{"formula": "B1 LaSb", "case": "+1% biaxial strain in the (001) plane", "xc": "DFT (PBE)", "frequency of the lowest Γ-point optical mode (negative values denote imaginary frequencies) [cm-1]": 108.9}
{"formula": "MoSeTe", "case": "2D slab, +1.5% biaxial strain in its plane", "xc": "DFT (PBE)", "remark": "doubtful", "CBM depth below vacuum [eV]": 4.4}
{"formula": "Na2BaMgP2O8", "sg": "P-3, No. 147", "case": "-0.75% biaxial strain in the (0001) plane", "xc": "DFT (PBE)", "lattice parameter a [angstrom]": 5.312, "unit-cell edge length c [angstrom]": 7.108, "theoretical density [g cm⁻³]": 3.800, "average nearest-neighbor distance [angstrom]": 1.799, "minimum first-shell distance around O [angstrom]": 1.539, "largest O–ligand distance in the first coordination shell [angstrom]": 1.559, "experiment": "unstrained Na2BaMgP2O8 (P-3): a = 5.304, c = 6.992 Å (diffraction)"}
{"formula": "molybdenum tungsten telluride MoWTe4", "case": "2D slab, -0.75% biaxial strain in its plane", "xc": "PET-MAD-S 1.6 (machine-learned potential)", "frequency of the lowest Γ-point optical mode (negative values denote imaginary frequencies) [cm-1]": 59.03}
{"formula": "c-HfO2", "xc": "DFT (PBEsol)", "remark": "doubtful: it includes the strain energy of another functional's geometry", "formation energy from the elements [eV per atom]": -3.7, "experiment": "HfO2 (monoclinic, P21/c): formation enthalpy = -1144.7 kJ/mol (298 K)"}
{"formula": "SnHgZnTe3", "sg": "P3m1", "xc": "DFT (PBE)", "conduction-band effective mass [m_e]": 0.17}
{"formula": "CdZn3O4", "sg": "Amm2", "xc": "DFT (PBE)", "VRH shear modulus G [GPa]": 31.33, "VRH Young's modulus [GPa]": 86.21, "ν (Hill average)": 0.376, "speed of sound (longitudinal, polycrystalline) [km/s]": 5.242, "transverse sound velocity v_t of the polycrystalline aggregate [km/s]": 2.337}
{"formula": "silver rhodium mercury silicide Ag4Rh2HgSi", "sg": "R3m, No. 160", "case": "on the lattice of Li4Rh2HgSi", "xc": "DFT-LDA", "average nearest-neighbor distance [angstrom]": 2.463, "average distance from the Ag site to its first coordination shell [angstrom]": 2.701}
{"formula": "CdBe3S2Se2", "sg": "P3m1, No. 156", "xc": "PET-OMAD-S (machine-learned potential)", "volume per atom [Å^3/atom]": 18}
{"formula": "tungsten molybdenum silicide WMoSi4", "sg": "C2/m, No. 12", "case": "+2% biaxial strain in the (001) plane", "xc": "DFT (PBEsol)", "electronic DOS in a window of about ±0.2 eV centered on the Fermi energy [states/eV per atom]": 0.106, "E_strained − E_unstrained [meV atom⁻¹]": 16.47, "average in-plane stress (tensile positive) [GPa]": 9.800}
{"formula": "Mg2GeO4", "sg": "P-3m1", "case": "+1.6% uniaxial strain along [11-20]", "xc": "r2SCAN+D3(BJ)", "computed band gap [eV]": 4.3, "experiment": "Mg2GeO4 (spinel, Fd-3m): optical gap = 5.1 eV (film, spectroscopic ellipsometry)"}
{"formula": "MgSn3 intermetallic", "sg": "Cmmm, No. 65", "xc": "DFT (PBEsol)", "formation energy from the elements [eV per atom]": -0.1}
{"formula": "TiNbO4", "sg": "Cmmm", "xc": "DFT (PBEsol)", "density of states at the Fermi energy [states/eV per atom]": 0.635}
{"formula": "BaSrCd4Sb4", "sg": "P2/m", "xc": "DFT (r2SCAN)", "computed band gap [eV]": 0.3}
{"formula": "RuCoAl2", "sg": "P21", "case": "+3% biaxial strain in the (100) plane", "xc": "revPBE", "electronic DOS in a window of about ±0.2 eV centered on the Fermi energy [states/eV per atom]": 0.796}
{"formula": "Ga3AlN2P2", "sg": "P3m1", "case": "+2% biaxial strain in the (11-20) plane, other dimensions held", "xc": "DFT (PBE)", "computed band gap [eV]": 0.0}